{"compound": "HfZrTi2O8", "space_group": "P422", "method": "DFT (PBEsol)", "cell length a [angstrom]": 5.048, "unit-cell edge length c [angstrom]": 4.861, "ρ_calc [g/cm^3]": 6.615, "average nearest-neighbor distance [angstrom]": 1.917}
{"compound": "orthorhombic Ba1 O6 Pb1 Zr2", "space_group": "Cmcm", "method": "MACE-MPA-0 (machine-learned potential)", "remark": "without LO-TO splitting", "maximum zone-center phonon frequency (no LO-TO splitting) [cm^-1]": 734}
{"compound": "tetragonal Hf2 O8 Si1 W1", "space_group": "I-4m2", "method": "DFT (PBE)", "lowest zone-center optical phonon frequency (negative if imaginary) [cm^-1]": -77.53}
{"compound": "rhombohedral C2 Ta1 Zr1", "space_group": "R-3m", "system": "in the TaNbC2 lattice", "method": "PET-OMat-S (machine-learned potential)", "elastic constant C44 [GPa]": 254.4, "polycrystalline Poisson's ratio ν (Hill average)": 0.240, "speed of sound (longitudinal, polycrystalline) [km s⁻¹]": 7.529, "transverse wave speed cT in a polycrystalline solid [km s⁻¹]": 4.401, "θD from elastic constants [K]": 646.8}
{"compound": "orthorhombic Ga1 In3 P3 Sb1", "space_group": "Pmm2", "method": "DFT (PBEsol)", "remark": "doubtful", "shear modulus (VRH average) [GPa]": 30.91, "VRH-averaged elastic modulus E [GPa]": 79.30, "polycrystalline Poisson's ratio ν (Hill average)": 0.283, "hardness (Vickers, empirical estimate) [GPa]": 4.667, "speed of sound (longitudinal, polycrystalline) [km s⁻¹]": 4.504, "transverse wave speed cT in a polycrystalline solid [km s⁻¹]": 2.478}
{"compound": "cubic Ta1 W3", "space_group": "Pm-3n", "system": "+2% (110) biaxial strain, out-of-plane dimension fixed", "method": "PET-OMAD-S (machine-learned potential)", "energy relative to the unstrained structure [meV/atom]": 23.62, "average in-plane stress (tensile positive) [GPa]": 11.01}
{"compound": "rhombohedral C1 Hf4 N4 Ti1", "space_group": "R3m", "method": "SevenNet-l3i5 (machine-learned potential)", "compression modulus [GPa]": 255}
{"compound": "hexagonal Al1 As6 B3 In2", "space_group": "P-6", "method": "rev-vdW-DF2", "ρ_calc [g/cm^3]": 4.443, "average nearest-neighbor distance [angstrom]": 2.109, "cell length a [angstrom]": 6.651, "unit-cell edge length c [angstrom]": 7.204, "mean first-shell distance ⟨R⟩ for the As site [angstrom]": 2.010}
{"compound": "trigonal Ge1 Si1", "space_group": "P3m1", "method": "PET-OMat-S (machine-learned potential)", "ΔHf [eV per atom]": 0.02}
{"compound": "tetragonal Al4 Co1 Mn1 Ni4", "space_group": "P4mm", "system": "+1% (001) biaxial strain", "method": "DFT-LDA", "mean density of states in a window of roughly ±0.2 eV centred on EF [states/eV per atom]": 0.529, "DOS spin polarization near EF [%]": 7.06, "highest spin magnetic moment among all atomic sites [μ_B]": 3.078}
{"compound": "trigonal Cu3 Ga1 In2 O6", "space_group": "P-3m1", "method": "DFT (PBEsol)", "remark": "doubtful", "hole eff. mass (directional harmonic avg.) [m_e]": 2.946}
{"compound": "monoclinic Al1 In3 N8 Sc4", "space_group": "Pm", "method": "r2SCAN meta-GGA", "hole eff. mass (directional harmonic avg.) [m_e]": 0.500}
{"compound": "In3Sb2As", "space_group": "P3m1", "method": "RPBE", "V/N [Å³ per atom]": 35.8}
{"compound": "tetragonal Ba2 Nb1 O6 Sc1", "space_group": "P4/mmm", "method": "r2SCAN meta-GGA", "ΔHf [eV per atom]": -3.41}
{"compound": "monoclinic Al2 Ga1 In1 O6", "space_group": "Cm", "system": "+4.5% (100) biaxial strain, out-of-plane dimension fixed", "method": "HSE06@PBE", "calculated VBM–CBM gap [eV]": 3.84}
{"compound": "rhombohedral Cd1 O2 Zn1", "space_group": "R3m", "system": "+2% (0001) biaxial strain, out-of-plane dimension fixed", "method": "PBE+D3(BJ)", "energy relative to the unstrained structure [meV/atom]": 7.804, "average in-plane stress (tensile positive) [GPa]": 4.264}
{"compound": "tetragonal Al1 Fe1 La2 O6", "space_group": "P4/mmm", "method": "PET-OMat-S (machine-learned potential)", "compression modulus [GPa]": 128}
{"compound": "BaSrHfGeO6", "space_group": "F-43m", "method": "DFT (PBEsol)", "remark": "doubtful", "hole eff. mass (directional harmonic avg.) [m_e]": 1.136}
{"compound": "cubic Laves phase NbCr2", "method": "DFT (PBEsol)", "cell length a [angstrom]": 6.868, "ρ_calc [g/cm^3]": 8.073, "average nearest-neighbor distance [angstrom]": 2.568, "minimum first-shell distance around Nb [angstrom]": 2.847, "longest Nb–neighbour distance in the first coordination sphere [angstrom]": 2.974, "experimental value": "a = 6.99 Å, density = 7.76 g/cm³"}
{"compound": "trigonal lanthanum yttrium oxide", "space_group": "P3m1", "system": "uniaxial strain ∥ [0001]: -2%", "method": "DFT (PBEsol)", "average transverse strain [%]": 0.538}
{"compound": "monoclinic Ge3 Si7", "space_group": "Cm", "system": "+2% (100) biaxial strain", "method": "GFN1-xTB (tight binding)", "remark": "doubtful: the gap is so narrow that the bands may be inverted", "effective mass of electrons [m_e]": 0.33}
{"compound": "monoclinic Co3 Ir1 Rh2", "space_group": "Cm", "system": "shear strain of +4.5% between the [010] and [001] directions", "method": "DFT (PBEsol)", "average nearest-neighbor distance [angstrom]": 2.499, "minimum first-shell distance around Ir [angstrom]": 2.503, "longest Ir–neighbour distance in the first coordination sphere [angstrom]": 2.679}
{"compound": "rhombohedral Bi1 Fe2 O6 Ti1", "space_group": "R3", "system": "-1% (11-20) biaxial strain", "method": "DFT (PBEsol)", "V/N [Å³ per atom]": 11.2}
{"compound": "BaSrTi2O6", "space_group": "P4/mmm", "system": "-1.5% uniaxial strain along [001]", "method": "DFT (PBE)", "energy relative to the unstrained structure [meV/atom]": 2.413, "uniaxial normal stress (compression negative) [GPa]": -3.972}
{"compound": "trigonal Al1 Ga5 P6", "space_group": "P3m1", "method": "HSE06@PBE", "calculated VBM–CBM gap [eV]": 2.15}
{"compound": "orthorhombic O5 Ti1 W1", "space_group": "Pmc21", "system": "shear strain of +2.25% between the [001] and [010] directions", "method": "DFT (PBEsol)", "remark": "doubtful: the cell may not be fully relaxed", "hole eff. mass (directional harmonic avg.) [m_e]": 1.707}
{"compound": "wurtzite boron phosphide", "space_group": "P63mc", "method": "CHGNet 0.3.0 (machine-learned potential)", "V/N [Å³ per atom]": 11.7, "experimental value": "BP (F-43m): volume = 11.68 Å³/atom (diffraction)"}
{"compound": "hexagonal Mo1 Nb1 S4", "space_group": "P-6m2", "method": "optB88-vdW", "mean density of states in a window of roughly ±0.2 eV centred on EF [states/eV per atom]": 0.440}
{"compound": "rhombohedral cadmium metastannate", "space_group": "R32", "method": "MACE-MPA-0 (machine-learned potential)", "V/N [Å³ per atom]": 13.4}
{"compound": "Sr3ZrTi2O9", "space_group": "P-3m1", "system": "+1.5% shear strain between [11-20] and [0001]", "method": "DFT (PBEsol)", "average nearest-neighbor distance [angstrom]": 2.112, "minimum first-shell distance around Zr [angstrom]": 2.043, "longest Zr–neighbour distance in the first coordination sphere [angstrom]": 2.063}
{"compound": "rhombohedral Cl3 Na2", "space_group": "R-3c", "method": "DFT-LDA", "ΔHf [eV per atom]": -1.39}
{"compound": "L12 PtNi3", "space_group": "Pm-3m", "method": "WC", "V/N [Å³ per atom]": 11.8}